DFT results

* C3H11N6O3PS2 (P-1, No. 2): r2SCAN+rVV10 elastic constant C24 8.1 GPa, elastic constant C25 -0.6 GPa, elastic constant C26 6.1 GPa, elastic constant C34 4.0 GPa, elastic constant C35 -12.5 GPa, elastic constant C36 -1.7 GPa
* KSO3Cl (Pnma): r2SCAN meta-GGA cell volume per atom 18.0 A^3/atom
* CoPdRh2 (R3m, No. 160): r2SCAN meta-GGA Drude plasma frequency 5.94 eV, √⟨v_F²⟩ 4.40 ×10⁵ m/s, ρ_0 × λ 6.67 ×10⁻¹⁶ Ω m², smallest principal plasma frequency 3.02 eV, maximum plasma energy ħω_p 6.96 eV, resistivity scaling figure of merit ρλ for the best axis 4.90 ×10⁻¹⁶ Ω m²
* Ni2PdSb (Pmmn): r2SCAN meta-GGA reflectance (λ = 450 nm) 44 %, reflectance (λ = 550 nm) 50 %, reflectance (λ = 633 nm) 51 %, reflectance (λ = 650 nm) 52 %
* Ru3IrGa4 (Pmmm), 99Ru Mössbauer spectrum: r2SCAN meta-GGA mean IS (vs. metallic Ru) -0.60 mm/s
* C7H5MnNO5 (P21/c, No. 14): r2SCAN+rVV10 incompressibility 35 GPa
* AmBBaCuO5 (P4bm, No. 100): r2SCAN meta-GGA energy separation to the next valence band of the same spin 0.00 eV
* Ba2FeCmO6 (Fm-3m, No. 225): r2SCAN+U unsigned on-site spin magnetic moment (Fe, w/ SOC) 3.71 μ_B, Cm spin moment magnitude (with SOC) 5.30 μ_B, spin contribution to the total magnetic moment with SOC 9.83 μB per formula unit
* C6H14N4O8S2 (Cc, No. 9): r2SCAN+rVV10 cell volume per atom 8.5 A^3/atom [experiment: volume 8.63 Å³/atom (150 K, diffraction)]
* AgCuLa4 (P4/mmm, No. 123): r2SCAN meta-GGA imaginary dielectric function ε_2 (interband only) at 3 eV 8.7, imaginary dielectric function ε_2 (interband only) at 5 eV 4.8
* Cl4I2MnRb2 (I4/mmm, No. 139): r2SCAN+U+rVV10 cell volume per atom 30.7 A^3/atom
* K2O6PbRh2 (C2/m, No. 12): r2SCAN meta-GGA incompressibility 87 GPa